First-principles data

We ran DFT-HSE06 on SrV2O6 (space group C2/m) (on the lattice of BaV2O6) and found that its computed min. direct gap is 4.564 eV. We ran RPA@r2SCAN on MoIr2Zn (space group P4/mmm) and found that its E_form is -0.31 eV/atom. When PdCuGa2 (space group Fm-3m) is calculated with vdW-DF2 (remark: without LO-TO splitting), the highest-frequency Γ mode without LO–TO splitting is 115 cm-1. We ran DFT-r2SCAN on CaCdAsH (space group P63mc) (+1.5% [11-20] uniaxial strain) and found that its average lateral strain is -0.399 %. When Zr5MoN6 (space group P-3m1) is calculated with DFT-HSE06 (remark: doubtful: it includes the strain energy of another functional's geometry), the E_form is -1.54 eV/atom. When CrCdInF6 (space group P312) is calculated with DD-RSH-CAM, the computed VBM–CBM gap is 6.28 eV. When Zr2VZn (space group P4/mmm) is calculated with DFT-PBEsol, the B0 is 119 GPa. We ran r2SCAN+D3(BJ) on Bi4Se4I3Cl (space group Cm) and found that its volumetric mass density is 6.394 g/cm3, its mean nearest-neighbour distance is 2.950 Å, its a-axis length is 27.85 Å, its lattice constant b is 4.189 Å, its c-axis lattice parameter is 7.229 Å and its cell angle beta (conventional cell) is 105.0 deg. When CaCu2GeSi (space group I4mm) is calculated with HSE12+SOC, the computed VBM–CBM gap is 0.00 eV. We ran r2SCAN+SOC on W2PtPd3 (space group Pmm2) and found that its density of states N(E) averaged over approximately EF ± 0.2 eV is 0.515 states/eV per atom. When ordered In0.25Ga0.75As (space group Pm) is calculated with TM (remark: doubtful: it includes the strain energy of another functional's geometry), the E_form is -0.25 eV/atom. When LiTiRuP (space group F-43m) is calculated with PET-OMat-S+D3(BJ) (machine-learned potential), the polycrystalline longitudinal elastic wave velocity vl is 6.846 km s⁻¹, the polycrystalline transverse sound velocity is 3.753 km s⁻¹ and the Debye temperature ΘD from the average sound velocity is 540.5 K. We ran DFT-PBEsol on Bi3Sb2Se (space group P-3m1) and found that its B0 is 59 GPa. We ran DFT-HSE06 on TiSi (space group P63/mmc) and found that its wavenumber of the lowest-lying optical phonon at the Brillouin zone centre (negative if imaginary) is 174.3 cm-1. When W2Mo2Si7Ge (space group I4mm) (under 4.5 GPa) is calculated with AM05, the atomic volume is 13.2 Å³/atom. Experimentally, FeAl2 (I4/mmm) has a = 3.031, c = 8.496 Å (powder XRD). We ran DFT-r2SCAN on MoSi2-type FeAl2 (space group I4/mmm) and found that its volumetric mass density is 4.894 g/cm3, its mean nearest-neighbour distance is 2.464 Å, its a-axis length is 2.966 Å, its c-axis lattice parameter is 8.472 Å and its Fe-site bond length averaged over the 14 nearest neighbours is 2.676 Å. When LaNi2As2 (space group I4/mmm) is calculated with DFT (LDA) (remark: without LO-TO splitting), the highest-frequency Γ mode without LO–TO splitting is 258 cm-1. Measurements on YTaO4 (P2/c) find a volume of 12.21 Å³/atom (diffraction). When yttrium tantalate (space group I-4m2) is calculated with DFT (LDA), the atomic volume is 14.3 Å³/atom. We ran MACE-MPA-0 (machine-learned potential) on Ta2ZrSi3C6 (space group P3m1) (remark: without LO-TO splitting) and found that its highest-frequency Γ mode without LO–TO splitting is 687 cm-1. We ran r2SCAN+rVV10 on Ga2AlNP2 (space group I-4m2) and found that its E_form is -0.45 eV/atom. We ran HSE06+D3(BJ) on GeZr4S3Se7 (space group P3m1) and found that its computed VBM–CBM gap is 0.29 eV. We ran DFT-PBEsol on RhTaO4 (space group I41md) and found that its wavenumber of the lowest-lying optical phonon at the Brillouin zone centre (negative if imaginary) is 119.0 cm-1, its directionally averaged lattice thermal conductivity κL at 300 K is 13.74 W/mK, its κL perpendicular to c at 300 K is 13.56 W/mK, its c-axis phonon thermal conductivity κph at T = 300 K is 14.09 W/mK and its average κL at 300 K (isotopically pure) is 13.75 W/mK. We ran DFT-PBEsol on Sr2CdO2Br2 (space group C2/m) and found that its atomic volume is 22.5 Å³/atom. When Pb4O2SBr2 (space group C2/m) is calculated with MACE-MPA-0 (machine-learned potential), the wavenumber of the lowest-lying optical phonon at the Brillouin zone centre (negative if imaginary) is 41.60 cm-1.